Crystal, Space group, Case, Theory, Remark, Result, expt.
Ba2ScTaO6 (barium scandium tantalum oxide), P4/mmm, -, GGA-PBE, -, ΔEf -3.2 eV per atom, -
Ge1 Si4 Sn1, P3m1, -, GFN1-xTB (tight binding), -, GH 31.65 GPa; isotropic Young's modulus in the Voigt–Reuss–Hill (VRH) scheme 82.85 GPa; C11 114.6 GPa; C12 49.92 GPa; C13 44.88 GPa; C33 143.0 GPa, -
InI (indium iodide), Cmcm, uniaxial [010] strain of +0.8%, PET-OMat-S+D3(BJ) (machine-learned potential), -, average volume per atom 36 Å3/atom, unstrained InI (Cmcm): volume = 37.20 Å³/atom (diffraction)
B1 YBi, -, -, LDA, without LO-TO splitting, ω_max(Γ) 152 cm⁻¹, -
GdCu9In2, P4/mbm, -, PBE+U, -, cell length a 8.508 Å; cell parameter along the c axis 5.017 Å, -
CdZnW2O8 (cadmium zinc tungsten oxide), P2, -, LDA, -, conduction-band effective mass 1.79 m₀, -
intermetallic Ni3Sn2Bi2, Cm, pressure: 3 GPa, GGA-PBE, -, average volume per atom 20 Å3/atom, -
KGeI3, Pm-3m, -, TPSS, -, average volume per atom 41 Å3/atom, -
intermetallic MoW, Pm-3m, lattice fixed to that of NbW, GGA-PBE, doubtful, average vF 5.330 10⁵ m/s, -
S3 Se3 Sn2 Ti1, P3m1, biaxially strained by +1.6% in the (0001) plane, PBE+D3(BJ), doubtful: the gap is so narrow that the bands may be inverted, hole effective mass mh* harmonically averaged over directions 0.692 m₀, -
rutile SnO2, P42/mnm, -, GGA-PBEsol, -, C33 409.7 GPa; C44 90.89 GPa; νH 0.300, "C33 = 449.6 GPa (single crystal), C44 = 103.1 GPa (cassiterite (rutile structure), 298 K), Poisson's ratio = 0.29 (298 K)"
SrCaTi2O6 (strontium calcium titanium oxide), I-42m, -, LDA, -, cell length a 5.356 Å; cell parameter along the c axis 7.757 Å; density 4.766 g/cm³; mean nearest-neighbour distance 2.040 Å, -
Ge3 Sn1, P-4m2, uniaxial [110] strain of +1.2%, GGA-PBE, -, cell length a 4.250 Å; cell parameter along the c axis 5.987 Å; density 5.170 g/cm³; mean nearest-neighbour distance 2.571 Å; distance from germanium to the closest atom in its first coordination shell 2.543 Å; longest Ge bond length in the first coordination shell 2.658 Å, -
Rb2AgInCl6 double perovskite, Fm-3m, -1.5% biaxial strain in the (001) plane, r²SCAN, -, calculated minimum direct energy gap 1.392 eV, -
intermetallic CeCo3Ag2, P6/mmm, -, PET-OMat-S (machine-learned potential), without LO-TO splitting, ω_max(Γ) 254 cm⁻¹, -
intermetallic CoCu2, I4/mmm, -, GGA-PBEsol, -, cell length a 2.459 Å; cell parameter along the c axis 11.03 Å; density 9.265 g/cm³; mean nearest-neighbour distance 2.459 Å; distance from cobalt to the closest atom in its first coordination shell 2.459 Å; longest Co bond length in the first coordination shell 2.520 Å, -